DFT results

Compound & Space group & Case & Theory & Remark & Calculated VBM–CBM gap [eV] & experiment \\
\hline
cubic Cs$_{3}$SO$_{4}$H & P-43m, #215 & - & DD-RSH-CAM & - & 5.79 & - \\
BaCaAu2Zn2 & P-3m1 & - & HSE06 & - & 0.00 & - \\
InGaAl2N4 & Cm & - & mBJ & - & 2.71 & - \\
tetragonal ZrTi$_{2}$PtO & I4/mcm, #140 & - & PBEsol+DMFT & - & 0.00 & - \\
orthorhombic HfVC & Pmn2$_{1}$, #31 & - & r2SCAN+SOC & - & 0.00 & - \\
monoclinic Sc$_{2}$TeSe$_{3}$ & Cm, #8 & - & BEEF-vdW & - & 0.00 & - \\
monoclinic Ca$_{2}$AuCu$_{3}$ & Cm, #8 & cell parameters taken from Ca$_{2}$AuZn$_{3}$ & HSE06 & - & 0.00 & - \\
rhombohedral Mg$_{2}$Cd$_{3}$S$_{3}$Se$_{2}$ & R3m, #160 & +3% equibiaxial strain in (0001) & OFR2 & - & 1.20 & - \\
trigonal GeS (germanium monosulfide) & P3m1, #156 & ε$_{biax}$ = +2% in the (0001) plane, all other strains zero & HSE12s & - & 1.10 & unstrained GeS (Pnma): band gap = 1.6 eV \\
B3 magnesium telluride & - & - & DSH & - & 3.71 & band gap = 3.5 eV (quoted in the Experimental column of Table 1) \\
trigonal Zn$_{3}$SSe$_{2}$ & P3m1, #156 & - & M06-2X & - & 5.36 & - \\
orthorhombic V$_{3}$SnO$_{8}$ & Immm, #71 & - & HSEsol & doubtful & 1.92 & - \\
α-krypton difluoride & I4/mmm, #139 & at 2 GPa & HSE06+D3 & - & 5.22 & - \\
Ti4In2CO & P-3m1 & - & PBEsol & - & 0.00 & - \\
orthorhombic YNiB$_{2}$ & Amm2, #38 & at 2 GPa & r²SCAN & - & 0.00 & - \\
cubic Ti$_{3}$PbB & Pm-3m, #221 & - & PBEsol & - & 0.00 & - \\
tetragonal Nb$_{3}$CuAg & I4mm, #107 & - & HISS & - & 0.00 & - \\
NaCl-type lanthanum monoxide & - & -3% equibiaxial strain in (001) & rVV10 & - & 0.00 & unstrained LaO (NaCl type, Fm-3m): band gap = 0 eV (metallic, no gap) \\
trigonal Al$_{6}$P$_{5}$As & P3m1, #156 & at 1 GPa & HSE06 & - & 1.96 & - \\
YAP (yttrium orthoaluminate) & - & ε$_{biax}$ = -2.4% in the (001) plane, all other strains zero & LDA & - & 5.39 & - \\
tetragonal B$_{2}$PAs & P-4m2, #115 & at 16 GPa & HSE06 & - & 1.71 & - \\
MgPtPdSi & F-43m & - & HSE06 & - & 0.00 & - \\
monoclinic Sb$_{4}$S$_{5}$ & P2$_{1}$, #4 & - & DD-RSH-CAM & - & 2.27 & - \\
rhombohedral CsRb$_{2}$Au$_{3}$Bi$_{2}$ & R-3m, #166 & - & r²SCAN & - & 1.25 & - \\
hexagonal zirconium monoxide & P-62m, #189 & +5.4% shear deformation between [0001] and [1-100] & HSE06 & - & 0.00 & - \\
In3GaP3Sb & R3m & - & r²SCAN & - & 0.43 & - \\
rhombohedral MgCd$_{2}$Hg$_{2}$Se$_{5}$ & R3m, #160 & - & r²SCAN & - & 0.38 & - \\
rutile VO2 & P42/mnm & at 10 GPa & HSE12s & doubtful & 0.93 & VO2 (phase not stated) at ambient pressure: band gap = 0.67 eV (semiconducting state, below transition) \\
cubic Li$_{2}$CdSn & F-43m, #216 & - & HSE06 & - & 0.00 & - \\
orthorhombic Ag$_{3}$PS$_{4}$ (silver thiophosphate) & Pmn2$_{1}$, #31 & +1.5% equibiaxial strain in (001) & HISS & - & 2.80 & unstrained Ag3PS4 (Pmn21): band gap = 2.43 eV (powder, diffuse reflectance) \\
monoclinic HgMoO$_{4}$ (mercury(II) molybdate) & C2/c, #15 & ε$_{biax}$ = +2.4% in the (100) plane, all other strains zero & HSE06 & - & 3.61 & - \\
chalcopyrite magnesium silicon arsenide & - & - & DD-RSH-CAM & - & 1.86 & band gap = 1.83 eV \\